DFT results

Calculations on fcc Ir (Fm-3m) (+3% biaxial strain in the (001) plane, other dimensions held) with DFT-LDA yield a N(E) within ~0.2 eV of E<sub>F</sub> of 0.997 states/eV per atom, a mean magnitude of the group velocity on the Fermi surface of 7.366 10⁵ m/s, a direction-averaged Drude plasma frequency of 10.23 eV, a free-carrier plasma energy in the ab plane of 10.29 eV, an ω<sub>p</sub> ∥ c of 10.11 eV and a directionally averaged resistivity–mean free path product of 3.770 10⁻¹⁶ Ω m². In experiments on Ir (Fm-3m), the product of resistivity and mean free path is 3.8 10⁻¹⁶ Ω m² (film, 295 K, by Fuchs' model, Fuchs-Sondheimer fit of resistivity against thickness).
With DFT (PBEsol), we obtain for B2 YZn a N(E) within ~0.2 eV of E<sub>F</sub> of 1.141 states/eV per atom, a mean magnitude of the group velocity on the Fermi surface of 2.918 10⁵ m/s, a direction-averaged Drude plasma frequency of 4.174 eV and a directionally averaged resistivity–mean free path product of 10.04 10⁻¹⁶ Ω m².
Calculations on TaP2 (P6/mmm) with SCAN yield a N(E) within ~0.2 eV of E<sub>F</sub> of 0.582 states/eV per atom and a mean magnitude of the group velocity on the Fermi surface of 7.525 10⁵ m/s.
Calculations on cubic Laves phase NaAu<sub>2</sub> with WC yield a N(E) within ~0.2 eV of E<sub>F</sub> of 0.228 states/eV per atom.
With DFT-LDA, we obtain for AgLi (I4<sub>1</sub>/amd) (in the AgAl lattice) a N(E) within ~0.2 eV of E<sub>F</sub> of 0.322 states/eV per atom and a mean magnitude of the group velocity on the Fermi surface of 8.818 10⁵ m/s.
Calculations on B1 HfN ([001] axis strained uniaxially by +3%) with r2SCAN meta-GGA yield a N(E) within ~0.2 eV of E<sub>F</sub> of 0.305 states/eV per atom, a mean magnitude of the group velocity on the Fermi surface of 10.73 10⁵ m/s, a direction-averaged Drude plasma frequency of 9.187 eV, a free-carrier plasma energy in the ab plane of 9.310 eV, an ω<sub>p</sub> ∥ c of 8.934 eV and a directionally averaged resistivity–mean free path product of 6.691 10⁻¹⁶ Ω m². Experiment gives HfN (Fm-3m) a plasma energy of 8.09 eV (film, 295 K, Drude-Lorentz fit to published optical spectra) and a plasma energy of 7.3 eV (film, 295 K, Drude-Lorentz fit to published optical spectra).
Calculations on rock-salt YSe (Fm-3m) with DFT (PBE) yield a N(E) within ~0.2 eV of E<sub>F</sub> of 0.516 states/eV per atom, a mean magnitude of the group velocity on the Fermi surface of 8.148 10⁵ m/s, a Voigt–Reuss–Hill shear modulus of 31.78 GPa, an E<sub>Hill</sub> of 84.12 GPa, an elastic constant C<sub>11</sub> of 195.9 GPa and an elastic constant C<sub>12</sub> of 21.13 GPa.
With r2SCAN meta-GGA, we obtain for NiAs-type ScTe (P63/mmc) (+1.2% uniaxial strain along [0001]) a N(E) within ~0.2 eV of E<sub>F</sub> of 0.708 states/eV per atom, a mean magnitude of the group velocity on the Fermi surface of 3.640 10⁵ m/s, a direction-averaged Drude plasma frequency of 3.143 eV, a free-carrier plasma energy in the ab plane of 2.706 eV, an ω<sub>p</sub> ∥ c of 3.872 eV and a directionally averaged resistivity–mean free path product of 19.50 10⁻¹⁶ Ω m².
Calculations on tetragonal SrSi<sub>2</sub> with PW91 yield a N(E) within ~0.2 eV of E<sub>F</sub> of 0.277 states/eV per atom.
Calculations on face-centered cubic Ti with DFT-LDA yield a N(E) within ~0.2 eV of E<sub>F</sub> of 1.583 states/eV per atom, a mean magnitude of the group velocity on the Fermi surface of 3.779 10⁵ m/s, a direction-averaged Drude plasma frequency of 6.380 eV and a directionally averaged resistivity–mean free path product of 4.943 10⁻¹⁶ Ω m². Experiment gives Ti (P63/mmc) a plasma energy of 2.52 eV (Drude fit by eye to infrared optical constants).
Calculations on D022 TiAl<sub>3</sub> (external pressure of 3 GPa) with rVV10 yield a N(E) within ~0.2 eV of E<sub>F</sub> of 0.428 states/eV per atom and a mean magnitude of the group velocity on the Fermi surface of 4.662 10⁵ m/s.
With r2SCAN meta-GGA, we obtain for H-phase Ti<sub>2</sub>AlC a N(E) within ~0.2 eV of E<sub>F</sub> of 0.324 states/eV per atom.
With DFT (PBE), we obtain for rocksalt TiN ([110] axis strained uniaxially by -1.2%) a N(E) within ~0.2 eV of E<sub>F</sub> of 0.427 states/eV per atom, a mean magnitude of the group velocity on the Fermi surface of 6.921 10⁵ m/s, a direction-averaged Drude plasma frequency of 7.637 eV, a directionally averaged resistivity–mean free path product of 6.101 10⁻¹⁶ Ω m², a strain energy of 1.928 meV per atom and a σ<sub>uniaxial</sub> (tensile > 0) of -5.365 GPa. Experimentally, unstrained TiN (Fm-3m) has a plasma energy of 7 eV.
With r2SCAN meta-GGA, we obtain for PdNiSi4 (R-3m) a N(E) within ~0.2 eV of E<sub>F</sub> of 0.314 states/eV per atom.
With DFT (PBE), we obtain for hcp Cd a N(E) within ~0.2 eV of E<sub>F</sub> of 0.281 states/eV per atom and a mean magnitude of the group velocity on the Fermi surface of 12.36 10⁵ m/s.
With DFT (PBEsol), we obtain for In (I4/mmm) (at 2 GPa) a N(E) within ~0.2 eV of E<sub>F</sub> of 0.427 states/eV per atom, a mean magnitude of the group velocity on the Fermi surface of 15.52 10⁵ m/s, a direction-averaged Drude plasma frequency of 11.12 eV, a free-carrier plasma energy in the ab plane of 11.34 eV, an ω<sub>p</sub> ∥ c of 10.65 eV and a directionally averaged resistivity–mean free path product of 6.692 10⁻¹⁶ Ω m². In experiments on In (I4/mmm) at ambient pressure, the plasma energy is 10.9 eV (unrestricted Drude plus two-Lorentz fit).
With revPBE, we obtain for γ-ZrH (P4<sub>2</sub>/mmc) (sheared by +2.25% between the [001] and [100] axes) a N(E) within ~0.2 eV of E<sub>F</sub> of 0.542 states/eV per atom, a mean magnitude of the group velocity on the Fermi surface of 3.070 10⁵ m/s, a strain energy of 1.046 meV per atom and a shear stress τ of 1.102 GPa.
Calculations on Zr2CN (R3m) with DFT (PBE) yield a N(E) within ~0.2 eV of E<sub>F</sub> of 0.396 states/eV per atom and a mean magnitude of the group velocity on the Fermi surface of 4.452 10⁵ m/s.
Calculations on A15 V<sub>3</sub>Ge (Pm-3n) (in the V<sub>3</sub>Si lattice) with DFT-LDA yield a N(E) within ~0.2 eV of E<sub>F</sub> of 1.475 states/eV per atom and a largest single-site spin moment (m<sub>max</sub>) of 0.000 μ_B.
With r2SCAN meta-GGA, we obtain for RuO<sub>2</sub> (P4<sub>2</sub>/mnm) ((001) biaxial strain, ε = -3%) a N(E) within ~0.2 eV of E<sub>F</sub> of 0.426 states/eV per atom, a strain energy of 28.18 meV per atom and an average of the two in-plane principal stresses (tension taken as positive) of -15.33 GPa.
Calculations on ZrWC (P3m1) (on the lattice of TiWC) with WC yield a N(E) within ~0.2 eV of E<sub>F</sub> of 0.660 states/eV per atom and a mean magnitude of the group velocity on the Fermi surface of 2.710 10⁵ m/s.
Calculations on W<sub>2</sub>Mo (P-3m1) with r2SCAN meta-GGA yield a N(E) within ~0.2 eV of E<sub>F</sub> of 0.446 states/eV per atom, a mean magnitude of the group velocity on the Fermi surface of 8.255 10⁵ m/s, a direction-averaged Drude plasma frequency of 7.819 eV, a free-carrier plasma energy in the ab plane of 7.778 eV, an ω<sub>p</sub> ∥ c of 7.901 eV and a directionally averaged resistivity–mean free path product of 7.786 10⁻¹⁶ Ω m².
Calculations on TiMoC (R3m) (on the lattice of TiTaC) with r2SCAN meta-GGA yield a N(E) within ~0.2 eV of E<sub>F</sub> of 0.672 states/eV per atom, a mean magnitude of the group velocity on the Fermi surface of 2.529 10⁵ m/s, a direction-averaged Drude plasma frequency of 3.033 eV, a free-carrier plasma energy in the ab plane of 2.904 eV, an ω<sub>p</sub> ∥ c of 3.276 eV and a directionally averaged resistivity–mean free path product of 15.49 10⁻¹⁶ Ω m².
With DFT (PBE), we obtain for Mo<sub>3</sub>Ge (Pm-3n) (in the V<sub>3</sub>Ge lattice) (remark: doubtful) a N(E) within ~0.2 eV of E<sub>F</sub> of 0.380 states/eV per atom.
With DFT (PBEsol), we obtain for B2 ScAg (Pm-3m) (external pressure of 2.5 GPa) a N(E) within ~0.2 eV of E<sub>F</sub> of 0.817 states/eV per atom, a mean magnitude of the group velocity on the Fermi surface of 4.523 10⁵ m/s, a direction-averaged Drude plasma frequency of 5.104 eV and a directionally averaged resistivity–mean free path product of 10.04 10⁻¹⁶ Ω m².
With r2SCAN meta-GGA, we obtain for CaZn<sub>5</sub> (P6/mmm) a N(E) within ~0.2 eV of E<sub>F</sub> of 0.319 states/eV per atom.
Calculations on YZnSn (P6<sub>3</sub>/mmc) with r2SCAN meta-GGA yield a N(E) within ~0.2 eV of E<sub>F</sub> of 0.436 states/eV per atom.
With DFT (PBEsol), we obtain for CdZn<sub>2</sub>Sb<sub>2</sub> (P-3m1) a N(E) within ~0.2 eV of E<sub>F</sub> of 0.262 states/eV per atom, a direction-averaged Drude plasma frequency of 4.789 eV, a free-carrier plasma energy in the ab plane of 4.994 eV, an ω<sub>p</sub> ∥ c of 4.349 eV, a directionally averaged resistivity–mean free path product of 20.04 10⁻¹⁶ Ω m² and a ρ<sub>0λ</sub> within the basal plane of 18.46 10⁻¹⁶ Ω m².
With DFT-LDA, we obtain for ZrNi2Si2 (I4/mmm) a N(E) within ~0.2 eV of E<sub>F</sub> of 0.562 states/eV per atom.
Calculations on B2 YCu with DFT-LDA yield a N(E) within ~0.2 eV of E<sub>F</sub> of 0.577 states/eV per atom, a mean magnitude of the group velocity on the Fermi surface of 5.880 10⁵ m/s, a direction-averaged Drude plasma frequency of 5.326 eV and a directionally averaged resistivity–mean free path product of 10.89 10⁻¹⁶ Ω m².
With PW91, we obtain for PdPtSn2 (P-3m1) a N(E) within ~0.2 eV of E<sub>F</sub> of 0.408 states/eV per atom and a mean magnitude of the group velocity on the Fermi surface of 8.937 10⁵ m/s.
With DFT (PBEsol), we obtain for cubic ReO3 (Pm-3m) (-0.75% uniaxial strain along [110]) (remark: doubtful) a N(E) within ~0.2 eV of E<sub>F</sub> of 0.216 states/eV per atom.